DFT-PBEsol predicts that PbAu2Ca2(100) (space group P4/mbm, no. 127) (4.0 Å slab) (remark: doubtful) has a density of electronic states g(E) within roughly 0.2 eV on either side of the Fermi level of 0.604 states/eV per atom.
DFT-PBEsol predicts that Cu4Ag2RhCo (space group P4/nmm, no. 129) has a mean atomic volume of 12.9 Å^3/atom.
mBJ predicts that the neutral point defect Zn_i in ordered ZnS0.2Se0.8 (space group Cm, no. 8) (supercell of 30 atoms) has a computed largest gap near E_F of 1.726 eV and a computed energy separation between the highest filled and lowest empty states of 1.026 eV. Experimentally, ZnS0.2Se0.8 (P63mc) has a band gap of 2.84 eV (nanostructure, UV-vis absorption edge).
DFT-PBEsol predicts that a (11-20) film of SrGaAl (about 11 Å thick, with Cd for the outermost Al) has an avg. NN distance r_NN of 2.821 Å, a thickness d from the bottommost to the topmost atom of 9.316 Å and a distance from a substituted site to the nearest host atom in the film of 2.606 Å.